DFT results

As measured, Sr3CdPtO6 (R-3c) has a volume of 14.14 Å³/atom (293 K, diffraction). At the DFT-PBEsol level, rhombohedral Sr3CdPtO6 (space group R-3c) shows a volume of 14 Å3/atom.
At the DFT (r2SCAN) level, trigonal SrInAlF6 (space group P312) shows a ρ of 3.615 g cm⁻³, a mean NN distance of 1.992 Å, a unit-cell edge length a of 5.848 Å, a cell length c of 5.325 Å and a mean bond length between the Sr site and its 6 nearest neighbours of 2.414 Å.
At the SCAN+rVV10 level, monoclinic ScGe2 (scandium digermanide) (space group C2/m) shows a DOS within ~0.2 eV of EF of 0.294 states/eV per atom.
According to B1WC, CsRb2ReO4 (space group I-4) has a theoretical E_gap of 3.3 eV.
According to PET-OMat-S (machine-learned potential), WMoIrRh (space group Pmmm) has a compression modulus of 298 GPa.
According to rev-vdW-DF2, cubic TaCo2 (space group Fd-3m) (at a pressure of 6 GPa) has a net spin moment of 0.1 μ_B/atom.
According to rev-vdW-DF2, tetragonal CSe2 (carbon diselenide) (space group P4_2/mnm) (remark: doubtful: it relaxed to a cell whose proportions differ from the given one's by over 8%) has a volume of 31 Å3/atom.
According to DD-r²SCANH, orthorhombic Cd3Be2Te5 (space group Imm2) has a theoretical E_gap of 2.4 eV.
At the HSE06+D3 level, monoclinic C2H8AtN (space group C2/m) shows a volume of 12 Å3/atom.
At the DFT-PBEsol level, cubic VMnFeZn (space group F-43m) (remark: doubtful) shows a ρ of 8.145 g cm⁻³, a mean NN distance of 2.468 Å, a unit-cell edge length a of 5.700 Å and a mean bond length between the Zn site and its 8 nearest neighbours of 2.468 Å.
At the DFT-PBEsol level, rhombohedral Zr2GaB (space group R-3m) shows a compression modulus of 117 GPa.
At the MACE-MPA-0 (machine-learned potential) level, cubic Pb2AlBiO6 (space group Fm-3m) (remark: without LO-TO splitting) shows a highest phonon wavenumber at q = 0 (without LO–TO splitting) of 676 1/cm.
At the DFT (LDA) level, rhombohedral Fe2Co2Sn (space group R-3m) shows a DOS within ~0.2 eV of EF of 0.928 states/eV per atom, a spin polarization near EF of -54.83 %, a polycrystalline shear modulus in the Voigt-Reuss-Hill approximation of 67.49 GPa, an isotropic Young's modulus in the Voigt–Reuss–Hill (VRH) scheme of 182.5 GPa, a C11 of 343.6 GPa and a C12 of 158.3 GPa.
According to DFT-PBEsol, monoclinic IrCo2NiGe4 (space group Pm) has an enthalpy of formation of -0.3 eV atom⁻¹.
At the DFT (r2SCAN) level, monoclinic Ni3Al5 (space group C2/m) ((001) in-plane biaxial strain of +1.5%) shows a volume of 13 Å3/atom.
At the hybrid DFT (HSE06) level, tetragonal ErZrBi (space group P4/nmm) (at a pressure of 3 GPa) shows a theoretical E_gap of 0.0 eV.
According to DFT-PBEsol, tetragonal Cd3SnS3Se (space group P4/mmm) has a volume of 21 Å3/atom.
At the DFT (r2SCAN) level, FeCoPd4Si10 (space group C2/m) (remark: doubtful) shows a volume of 13 Å3/atom.
According to HSE12s, Fe2V2O7 (space group C2/c) (remark: doubtful) has a theoretical E_gap of 1.4 eV.
According to DFT (r2SCAN), VP4 (space group C2/c) has a volume of 16 Å3/atom.
At the optB88-vdW level, HfTiGa4Al6 (space group I-42m) shows a DOS within ~0.4 eV of EF of 0.420 states/eV per atom.
According to DFT-PBEsol, tetragonal Ti5WZn2 (space group I4/mmm) has a volume of 16 Å3/atom.
According to hybrid DFT (HSE06), LuBiC3N6 (space group R3) (-2% biaxial strain in the (0001) plane) has an out-of-plane strain normal to (0001) of 1.246 %.
According to DFT (LDA), orthorhombic FeTe5 (space group Cmmm) has a DOS within ~0.2 eV of EF of 0.935 states/eV per atom, a spin polarization near EF of -41.85 %, a maximum spin magnetic moment on a single atom of 1.599 μB and an orbital magnetic moment of the most magnetic element of 0.200 μB.